First-principles data

## tetragonal Br₆Rb₂Zr (#87)
HSE results
theoretical smallest direct gap: 3.943 eV

## SrAl2HfO6 (R3)
HSE results
theoretical smallest direct gap: 6.495 eV

## orthorhombic N₃TaZn₂ (#36)
HSE results
theoretical smallest direct gap: 3.554 eV

## GaTaO4 (Cmmm)
HSE results
theoretical smallest direct gap: 3.697 eV

## cubic AuHfIn (#216), +2% (001) biaxial strain, out-of-plane dimension fixed
LDA results
theoretical smallest direct gap: 0.665 eV

## Zn2SnSiN4 (I-4)
GGA-PBEsol results
theoretical smallest direct gap: 1.517 eV

## monoclinic O₂Si (#14), under biaxial strain of -1.5% in the (100) plane
DD-r²SCANH results
theoretical smallest direct gap: 10.48 eV
experimental value: unstrained O2Si (P42/mnm): optical gap = 8.75 eV (single crystal, 290 K, optical absorption threshold)

## monoclinic ordered AgBS₀.₅TeSe₀.₅ (#5)
HSE results
theoretical smallest direct gap: 1.803 eV

## CaCd2ZnSe4 (R3m)
HSE results
theoretical smallest direct gap: 1.778 eV

## AgCuGa2Te3S (Cm)
HISS results
theoretical smallest direct gap: 0.991 eV

## triclinic AgInS₅Zn₃ (#1)
HSE results
theoretical smallest direct gap: 2.453 eV

## RbHS (R3m), at 3 GPa
HSE results
theoretical smallest direct gap: 4.569 eV

## cubic FLaO (#216)
PBEsol+SOC results
theoretical smallest direct gap: 4.841 eV

## Cs2LiAlCl6 (Fm-3m), +2.25% biaxial strain in the (111) plane, other dimensions held
r²SCAN results
theoretical smallest direct gap: 4.597 eV

## orthorhombic GeO₂ (#40)
GGA-PBEsol results
theoretical smallest direct gap: 3.796 eV
experimental value: GeO2 (rutile, P42/mnm): band gap = 4.6 eV

## β-GaS (#194), +2.25% shear, axes [11̄00] and [112̄0]
HSE06+D3 results
theoretical smallest direct gap: 2.804 eV
energy relative to the unstrained cell: 1.543 meV/atom
shear stress: 1.009 GPa
experimental value: unstrained GaS (hexagonal layered, P63/mmc): smallest direct gap = 3.1 eV

## trigonal AlAs₂In₅P₄ (#156)
mTASK results
theoretical smallest direct gap: 1.667 eV

## rhombohedral ordered Sn₀.₅Ge₀.₅Se₀.₅Te₀.₅ (#160), external pressure of 0.5 GPa
HSE results
theoretical smallest direct gap: 0.664 eV

## Sr3BeN2O (P4/mmm)
HSE results
theoretical smallest direct gap: 2.118 eV
hole mass (harmonic mean over directions): 0.710 m_e
shear modulus (Hill average): 35.20 GPa
Young's modulus (Hill average): 92.25 GPa
elastic constant C11: 151.8 GPa
elastic constant C12: 38.05 GPa

## orthorhombic Ag₃AtCl₂ (#44)
HSE results
theoretical smallest direct gap: 1.989 eV

## orthorhombic ordered In₀.₂Al₀.₈P (#44), +2.25% shear, axes [100] and [001]
GW (G0W0@r²SCAN) results
theoretical smallest direct gap: 2.206 eV

## monoclinic GaLi₂Mg₂O₆Tl (#5), +1.5% (001) biaxial strain, out-of-plane dimension fixed
HSE results
theoretical smallest direct gap: 3.373 eV

## trigonal Al₂C₂Ca (#164), under biaxial strain of -1.2% in the (0001) plane
HSE results
theoretical smallest direct gap: 2.806 eV

## half-Heusler IrNbSn
N12-SX results
theoretical smallest direct gap: 2.068 eV